crystal, space group, system, theory, remark, result, experiment
tetragonal FeCuC₅N₆O, I4mm, (110) in-plane biaxial strain of +0.8%, WC, -, largest spin moment on one atom 0.620 μB, -
rhombohedral Sc₂MnGeO₆, R3, -, DFT (r2SCAN), -, largest spin moment on one atom 4.481 μB, -
Pb2ZnOsO6, I4/m, -, hybrid DFT (HSE06), -, largest spin moment on one atom 1.615 μB, -
rhombohedral NaOsBr₆, R3̄m, pressure: 1 GPa, DFT (r2SCAN), -, largest spin moment on one atom 2.045 μB, -
orthorhombic chromium ditelluride, Pnnm, -, hybrid DFT (HSE06), not the ground state, largest spin moment on one atom 3.054 μB, -
rhombohedral Mn₃Cu₃Se₈, R3̄m, 120° spin structure, DFT (LDA), -, largest spin moment on one atom 2.179 μB; energy relative to the parallel start 26.53 meV per Mn atom, -
monoclinic CsRuO₃, P2₁/c, -, DFT-PBEsol, not the ground state; doubtful, largest spin moment on one atom 0.459 μB, -
monoclinic Na₂AuCoO₄, Pm, (100) in-plane biaxial strain of +1%, hybrid DFT (HSE06), -, largest spin moment on one atom 1.789 μB, -
V2OF5, C2, -, DFT-PBEsol, "doubtful: differences from other cells or methods may come from unequal k-meshes, smearings or other settings", largest spin moment on one atom 1.090 μB, -
monoclinic H₄MnO₂Cl₂, C2/m, +1.5% strain applied along the [001] axis, hybrid DFT (HSE06), not the ground state, largest spin moment on one atom 4.594 μB, -
rhombohedral CdFeC₂O₆, R3̄, "AFM, alternating (101̄1) planes", DFT (r2SCAN), -, largest spin moment on one atom 3.551 μB, -
orthorhombic Hf₂ZrVO₈, Pmm2, -, DFT-PBEsol, doubtful, largest spin moment on one atom 0.945 μB, -
triclinic C₁₀H₁₂Br₂CuN₄O₂, P1̄, pressure: 4 GPa, HSE06+D3(BJ), -, largest spin moment on one atom 0.636 μB, -
wolframite-type nickel molybdate, -, pressure: 20 GPa, PBEsol+SOC, -, "largest spin moment on one atom 1.454 μB; largest orbital moment on one atom, in size 0.131 μB", "NiMoO4 (C2/m) at ambient pressure: ordered moment 1.45 μB (for Ni, 1.5 K, neutron powder diffraction)"
CuWO3F2, P21/m, -, BEEF-vdW, -, largest spin moment on one atom 0.683 μB, -
orthorhombic Ni₄P₂O₉, Pnma, -, PBEsol+U, -, largest spin moment on one atom 1.824 μB, -
orthorhombic Na₃NpO₄, Fmmm, -, sX-LDA, -, largest spin moment on one atom 2.701 μB, -
BiFeO3, P4mm, -, SCAN, -, largest spin moment on one atom 3.943 μB, "BiFeO3 (R3c): ordered moment 3.8 μB (for Fe, approximate)"
tetragonal CsRb₂MnO₄, I4̄2m, pressure: 0.5 GPa, ωB97X, -, largest spin moment on one atom 1.738 μB, -
La2VNiO6, R-3, +0.5% biaxial strain in the (0001) plane, hybrid DFT (HSE06), not the ground state, largest spin moment on one atom 1.695 μB, -
rhombohedral MnIn₂SnO₆, R3, "+3% (101̄0) biaxial strain, out-of-plane dimension fixed", hybrid DFT (HSE06), -, largest spin moment on one atom 4.601 μB, -
Rh2O3(II)-type Fe2O3, Pbcn, "+1% uniaxial strain along [100], other dimensions held", hybrid DFT (HSE06), -, largest spin moment on one atom 4.258 μB, "unstrained Fe2O3 (α, corundum, R-3c): ordered moment 5 μB (for Fe, approximate, neutron diffraction)"
monoclinic Rb₄NiO₄, C2/m, -, SCAN+rVV10, -, largest spin moment on one atom 0.950 μB, -
rhombohedral Mn₂Co₃GaS₈, R3̄m, -, hybrid DFT (HSE06), not the ground state, largest spin moment on one atom 4.363 μB, -
trigonal LiCrS₂, P3̄m1, using the LiCrSe₂ cell parameters, DFT (LDA), -, largest spin moment on one atom 3.084 μB, "unstrained LiCrS2 (P-3m1): ordered moment 2.26 μB (powder, for Cr, neutron diffraction)"
Fe2S3N, Pm, -, HSE12s, -, largest spin moment on one atom 1.284 μB, -
cubic DyAgCu₄, F4̄3m, (111) in-plane biaxial strain of -1%, DFT-PBEsol, -, "largest spin moment on one atom 4.768 μB; mean in-plane stress, positive in tension -1.958 GPa", -
tetragonal Hf₃Co₂Cu₂, I4/mmm, pressure: 3 GPa, DFT-PBEsol, doubtful: two programs disagree under PBEsol, largest spin moment on one atom 0.456 μB, -
monoclinic V₄Cd₅O₁₂, C2/c, -, r2SCAN+rVV10, -, largest spin moment on one atom 1.577 μB, -
orthorhombic MnPdP, Pmmn, moments aligned in the same direction, DFT (LDA), -, largest spin moment on one atom 1.603 μB, -
tetragonal EuCuSH, P4/nmm, -, DFT-PBEsol, -, largest spin moment on one atom 6.575 μB, -
MgV2O5, Cmcm, +3.38% shear strain between [001] and [100], hybrid DFT (HSE06), -, largest spin moment on one atom 1.029 μB, -